r²SCAN run on chalcopyrite copper gallium selenide finished: unit-cell edge length a = 5.608 Å, cell length c = 11.10 Å; vs lab value: a = 5.618 Å